Calculated properties

PBE+D3(BJ) gives S5Se3Sn4 (space group Pm, #6) a computed smallest direct gap of 0.894 eV. Measurements on SnS1.25Se0.75 (alloy, P-3m1) find an optical gap of 1.71 eV (300 K, piezoreflectance).

HSE06@PBE gives alpha-quartz O2Si (space group P3221, #154) a computed smallest direct gap of 8.151 eV. Experimentally, O2Si (P42/mnm) has an optical gap of 8.75 eV (single crystal, 290 K, optical absorption threshold).

RPBE gives CdO8Sc4Zn (space group F-43m, #216) a computed smallest direct gap of 3.020 eV.

PBEsol0 predicts that rhombohedral BaO3Ti (space group R3m, #160) (ε_biax = +4.5% in the (0001) plane, all other strains zero) has a computed smallest direct gap of 5.378 eV. When unstrained BaO3Ti (tetragonal, P4mm) is measured, the smallest direct gap is 3.13 eV (single crystal, 298 K, from k^2 extrapolation, optical absorption edge).